Simulation summary

Q: What does DFT-HSE06 give for CaZrGeO$_5$ (No. 15) (+1.6% equibiaxial strain in (001))?
A: The theoretical minimum direct energy gap is 5.552 eV.

Q: What does r2SCAN0 give for Cd$_2$Zn$_3$S$_3$Te$_2$ (No. 160)?
A: The theoretical minimum direct energy gap is 1.508 eV.

Q: What does DFT-HSE06 give for CsNaCd2As2 (P-3m1)?
A: The theoretical minimum direct energy gap is 0.637 eV.

Q: What does DD-RSH-CAM give for Ag$_2$TeF$_6$ (No. 162)?
A: The theoretical minimum direct energy gap is 5.790 eV.

Q: What does B3LYP give for SnSi2 (I-4m2) (-1% biaxial strain in the (001) plane)?
A: The theoretical minimum direct energy gap is 1.542 eV.

Q: What does r2SCAN+rVV10 give for CaAl$_2$O$_4$ (No. 11) (biaxially strained by +1.6% in the (001) plane, cell otherwise fixed)?
A: The theoretical minimum direct energy gap is 5.681 eV.

Q: What does DD-r2SCANH give for Cs$_2$TiTeO$_6$ (No. 225)?
A: The theoretical minimum direct energy gap is 2.264 eV and the median optical excitation energy is 7.679 eV.

Q: What does evGW0@PBEsol give for ZnCd$_3$S$_4$ (No. 121)?
A: The theoretical minimum direct energy gap is 2.286 eV.

Q: What does DFT-HSE06 give for CdTlGaSe$_2$Te$_2$ (No. 5) (in the unit cell of CdInGaSe$_2$Te$_2$)?
A: The theoretical minimum direct energy gap is 1.209 eV.

Task: estimate the mBJ result for HgMg$_3$Se$_4$ (No. 215).
Answer: theoretical minimum direct energy gap 2.346 eV

Q: What does evGW0@r2SCAN give for InCdGaF$_6$ (No. 149) (+2.4% equibiaxial strain in (0001))?
A: The theoretical minimum direct energy gap is 5.883 eV.

Q: What does sX-LDA give for Al3B4N7 (R3m) (at 2.5 GPa)?
A: The theoretical minimum direct energy gap is 5.176 eV.

Q: What does DFT-HSE06 give for NaLiCdTiO$_4$ (No. 82) (-1.5% equibiaxial strain in (001))?
A: The theoretical minimum direct energy gap is 5.248 eV.

Q: What does DFT-HSE06 give for In2BAl2N5 (R3m)?
A: The theoretical minimum direct energy gap is 1.906 eV.

Task: estimate the DFT-HSE06 result for Cd5 S1 Se1 Te3 (R3m) (uniaxial strain ε = +1.6% along [0001]).
Answer: theoretical minimum direct energy gap 0.912 eV, E$_{strained}$ − E$_{unstrained}$ 1.483 meV/atom and uniaxial normal stress (compression negative) 0.939 GPa

Q: What does r2SCAN+D3(BJ) give for SrCdAsI (No. 166)?
A: The theoretical minimum direct energy gap is 1.103 eV.

Q: What does GW (G0W0 from r2SCAN) give for MgO (No. 225) (+1.6% [110] uniaxial strain)?
A: The theoretical minimum direct energy gap is 7.544 eV.
Experiment gives unstrained MgO (Fm-3m) a band gap of 7.8 eV.

Task: estimate the DFT-r2SCAN result for Au$_2$CdSiSeTe$_3$ (No. 8) (in the unit cell of Ag$_2$CdSiSeTe$_3$).
Answer: theoretical minimum direct energy gap 0.285 eV

Q: What does DFT-HSE06 give for spinel CdAl$_2$O$_4$?
A: The theoretical minimum direct energy gap is 4.483 eV.

Task: estimate the DFT-r2SCAN result for SnSi$_7$ (No. 35).
Answer: theoretical minimum direct energy gap 0.381 eV

Q: What does HISS+SOC give for GaBrI$_2$ (No. 12)?
A: The theoretical minimum direct energy gap is 3.834 eV.

Q: What does OFR2 give for InB$_2$As$_3$ (No. 44) (in the unit cell of GaB$_2$As$_3$) (remark: doubtful: the gap is so narrow that the bands may be crossed or inverted)?
A: The theoretical minimum direct energy gap is 0.267 eV.

Q: What does DD-r2SCANH give for Mg$_2$Zn$_3$S$_4$Se (No. 44)?
A: The theoretical minimum direct energy gap is 4.133 eV.

Q: What does M06-SX give for SrMgO$_2$ (No. 152)?
A: The theoretical minimum direct energy gap is 5.138 eV.

Q: What does MN12-SX give for HZnOF (Pnma) (+1.5% shear strain between [100] and [010])?
A: The theoretical minimum direct energy gap is 4.583 eV.

Q: What does DFT-PBEsol give for Cs$_2$KRbCa$_4$Sb$_4$ (No. 107) (-0.5% [100] uniaxial strain)?
A: The theoretical minimum direct energy gap is 1.528 eV.

Q: What does RS-DDH give for B5N4As (I-4) (on the lattice of B5N4P)?
A: The theoretical minimum direct energy gap is 4.807 eV.

Q: What does DFT-r2SCAN give for Al$_6$WO$_{12}$ (No. 148)?
A: The theoretical minimum direct energy gap is 3.660 eV.

Task: estimate the HSE06+D3(BJ) result for Te2O3F2 (P-1) (+2% biaxial strain in the (001) plane, other dimensions held).
Answer: theoretical minimum direct energy gap 4.910 eV, E$_{strained}$ − E$_{unstrained}$ 2.591 meV/atom and ⟨σ$_∥$⟩ (tension positive) 1.345 GPa

Task: estimate the DFT-r2SCAN result for Mg$_3$BN$_3$ (No. 123) (-0.8% equibiaxial strain in (001)).
Answer: theoretical minimum direct energy gap 0.918 eV

Task: estimate the DD-RSH-CAM result for InGa2AlSb4 (P-42m).
Answer: theoretical minimum direct energy gap 0.712 eV

Q: What does revPBE0 give for rhombohedral Ir1 Li1 Se2 (R3̄m) ((112̄0) biaxial strain, ε∥ = +3%, ε⊥ = 0)?
A: The theoretical minimum direct energy gap is 2.566 eV.